Calculated properties

Q: What does PBE+D3(BJ) give for In4P2AsSb (P-42m) (remark: doubtful)?
A: The G_Hill is 22.30 GPa, the Young's modulus E in the Hill approximation is 58.75 GPa, the C11 is 72.92 GPa, the C12 is 45.24 GPa, the C13 is 42.45 GPa and the C33 is 76.30 GPa.

Task: estimate the DFT-PBE result for Ta2O5 (I4/mmm).
Answer: formation energy per atom -2.7 eV/atom
In the lab, Ta2O5 (phase not stated) shows a formation enthalpy of -486 kcal/mol (298 K).

Task: estimate the DFT (LDA) result for ScInO3 (R32) (remark: doubtful: it includes the strain energy of another functional's geometry).
Answer: formation energy per atom -2.8 eV/atom

Task: estimate the DFT-PBEsol result for In2Cu (Immm).
Answer: near-Fermi-level density of states (DOS, window half-width ≈ 0.2 eV) 0.311 states/eV per atom and mean Fermi velocity ⟨v_F⟩ 11.73 10⁵ m/s

Q: What does DFT-r2SCAN give for double perovskite MoNiSr2O6 (I4/m)?
A: The V/N is 12 Å^3/atom.
Experimentally, it has a volume of 12.16 Å³/atom (diffraction).

Task: estimate the DFT-PBE result for SnGe3Si2N8 (Pm) (+3.6% (001) biaxial strain, out-of-plane dimension fixed).
Answer: strain energy 31.38 meV per atom and average in-plane stress (σ_xx + σ_yy)/2 (tensile > 0) 11.00 GPa

Task: estimate the SCAN result for AlBP2 (P3m1) (+2% (0001) biaxial strain, out-of-plane dimension fixed).
Answer: m_h* (harmonic average over directions) 0.420 mₑ

Task: estimate the GFN1-xTB (tight binding) result for PbSi7C4Ge4 (P3m1) (at a pressure of 7.5 GPa).
Answer: V/N 16 Å^3/atom

Q: What does MACE-MPA-0 (machine-learned potential) give for AlGa7N6Sb2 (Pm)?
A: The B_0 is 69 GPa.

Task: estimate the DFT-PBEsol result for AlInCO (P3m1) (remark: doubtful: the average over energy may be far from the value at the Fermi level itself, and can even change the other way).
Answer: near-Fermi-level density of states (DOS, window half-width ≈ 0.2 eV) 0.142 states/eV per atom

Q: What does RPBE give for TiC (P63mc)?
A: The V/N is 12 Å^3/atom.
In the lab, TiC (Fm-3m) shows a volume of 10.13 Å³/atom (diffraction).

Q: What does DFT-PBEsol give for TaScSr2O6 (P4/mmm) (remark: doubtful)?
A: The CBM effective mass is 0.43 mₑ.

Q: What does DFT-r2SCAN give for CoHfSi (F-43m)?
A: The magnetization M is 0.3 μB per atom.

Q: What does DFT-PBEsol give for InGa3Sb4 (P3m1)?
A: The V/N is 30 Å^3/atom.

Task: estimate the DFT-PBEsol result for NbYO4 (P2_1/c) (ε_biax = +2.4% in the (001) plane).
Answer: computed min. direct gap 2.263 eV
Experiment gives unstrained NbYO4 (monoclinic fergusonite, C2/c) a band gap of 4.55 eV (powder, UV-vis diffuse reflectance).

Task: estimate the DFT-r2SCAN result for Nb3TiSi2C6 (P3m1).
Answer: near-Fermi-level density of states (DOS, window half-width ≈ 0.4 eV) 0.268 states/eV per atom

Q: What does revPBE give for AlRu2Nb (P4/mmm) ([110]–[001] shear strain: +6.75%) (remark: without LO-TO splitting)?
A: The highest Γ-point phonon frequency is 368 cm⁻¹.

Task: estimate the PBEsol+D3 result for ZnCd3S3Se (R3m) (ε_biax = +1.6% in the (10-10) plane).
Answer: V/N 23 Å^3/atom

Task: estimate the r2SCAN+D3(BJ) result for MoWSe2Te2 (P-6m2).
Answer: computed band gap 0.8 eV

Q: What does PET-OMat-S (machine-learned potential) give for TiWZn6 (P4/mmm) (+3% biaxial strain in the (001) plane, other dimensions held)?
A: The strain energy is 22.08 meV per atom and the average in-plane stress (σ_xx + σ_yy)/2 (tensile > 0) is 7.332 GPa.

Task: estimate the r2SCAN+rVV10 result for Co3IrGeSi3 (R3) (at a pressure of 4.5 GPa).
Answer: computed band gap 0.0 eV

Task: estimate the PBE+U result for Mn11LiO17 (R3m).
Answer: magnetization M 1.5 μB per atom

Task: estimate the DFT-PBEsol result for SrBaSb4O12 (P2/m) (+0.75% [100] uniaxial strain) (remark: doubtful).
Answer: m_h* (harmonic average over directions) 5.072 mₑ

Task: estimate the SevenNet-0+D3(BJ) (machine-learned potential) result for TaBiBa2O6 (C2/m).
Answer: V/N 16 Å^3/atom

Task: estimate the DFT (LDA) result for Cd3Br4Cl2 (P-1) (-1.2% biaxial strain in the (100) plane).
Answer: strain energy 1.593 meV per atom and average in-plane stress (σ_xx + σ_yy)/2 (tensile > 0) -0.819 GPa

Q: What does SevenNet-l3i5 (machine-learned potential) give for CoK2I4 (P2_1/m) (+1.6% (001) biaxial strain, out-of-plane dimension fixed)?
A: The strain energy is 1.138 meV per atom and the average in-plane stress (σ_xx + σ_yy)/2 (tensile > 0) is 0.256 GPa.

Task: estimate the MACE-MPA-0 (machine-learned potential) result for HfTiN (Cmmm) (-1.2% uniaxial strain along [010]).
Answer: V/N 14 Å^3/atom

Task: estimate the CHGNet 0.3.0 (machine-learned potential) result for cubic BiLi3.
Answer: V/N 20 Å^3/atom

Q: What does DFT-r2SCAN give for half-Heusler LiInSn (F-43m)?
A: The formation energy per atom is -0.3 eV/atom.

Q: What does WC give for SiO2 (Ima2) (+2% (001) biaxial strain, out-of-plane dimension fixed)?
A: The strain energy is 5.323 meV per atom and the average in-plane stress (σ_xx + σ_yy)/2 (tensile > 0) is 2.459 GPa.

Q: What does DFT-PBE give for NiCoW2 (Pmmm) (ε_biax = +1.5% in the (001) plane)?
A: The V/N is 14 Å^3/atom.

Q: What does DFT-PBEsol give for Al4SbAs3 (Amm2)?
A: The computed band gap is 0.7 eV.